Calculated properties

Within PBEsol, Al2Ta5C3 (No. 166) is found to have an average volume per atom of 13.5 Å³/atom.

Within r²SCAN, Cu3V4InO12 (No. 204) is found to have an average volume per atom of 9.6 Å³/atom.

Within GAM, GaAlNa2Te4 (No. 7) is found to have an average volume per atom of 36.6 Å³/atom.

Ni2AuAgSn4 (P2/m) was studied in r2SCAN+rVV10, where its average volume per atom equals 19.3 Å³/atom.

Sc2GeSe4 (No. 2) was studied in PBEsol, where its average volume per atom equals 23.3 Å³/atom.

Cd4SSe2Te (No. 115) (+0.5% [001] uniaxial strain) was studied in Stillinger-Weber (force field), where its average volume per atom equals 28.4 Å³/atom.

Sn4Cu3Au (No. 164) (+1% [11-20] uniaxial strain) was studied in PBEsol, where its average volume per atom equals 19.3 Å³/atom.

Within r²SCAN, YCu2Al3 (P6/mmm) is found to have an average volume per atom of 16.4 Å³/atom.

PdPtCo3 (No. 160) (antiferromagnetic order between adjacent (11-20) planes) was studied in r²SCAN, where its average volume per atom equals 13.2 Å³/atom.

Within LAK, PtIrBa2S6 (No. 225) is found to have an average volume per atom of 23.1 Å³/atom.

Within HSE06, SrHOCl (No. 186) is found to have an average volume per atom of 18.8 Å³/atom.

Within MACE-MPA-0 (machine-learned potential), LuLiCl4 (No. 88) (biaxially strained by -1.2% in the (100) plane) is found to have an average volume per atom of 22.1 Å³/atom.

HgCd7S7Se (No. 160) (+2% [0001] uniaxial strain) was studied in PBEsol, where its average volume per atom equals 25.5 Å³/atom.

Ga3Sc6Cd2Mg (No. 12) was studied in PBEsol, where its average volume per atom equals 19.7 Å³/atom.

AlV2TiC2 (No. 194) was studied in MS1, where its average volume per atom equals 11.4 Å³/atom.

AgAuF6 (No. 143) was studied in r²SCAN, where its average volume per atom equals 16.7 Å³/atom.

Hg2ZnMgSeTe3 (No. 25) was studied in HSE06, where its average volume per atom equals 31.5 Å³/atom.

HfLaNO2 (No. 51) was studied in PBEsol, where its average volume per atom equals 13.8 Å³/atom.

Within optB86b-vdW, MgNa2H4 (No. 139) is found to have an average volume per atom of 12.3 Å³/atom.

Within PBEsol, AlGaHgSe3Te (No. 1) is found to have an average volume per atom of 27.0 Å³/atom.

Within HSE06+D3, SO2 (sulfur(IV) oxide) (No. 41) (at 2 GPa) is found to have an average volume per atom of 16.0 Å³/atom. As measured, SO2 (Aea2) at ambient pressure has a volume of 18.45 Å³/atom (143 K, diffraction).

Cu2GeAs2 (I-42d) was studied in PBEsol+D3, where its average volume per atom equals 18.0 Å³/atom.

Within rev-vdW-DF2, MoSe2 (P-6m2) (at 4 GPa) is found to have an average volume per atom of 19.6 Å³/atom.

Within PBEsol, SnGe3Si6 (No. 44) is found to have an average volume per atom of 22.0 Å³/atom.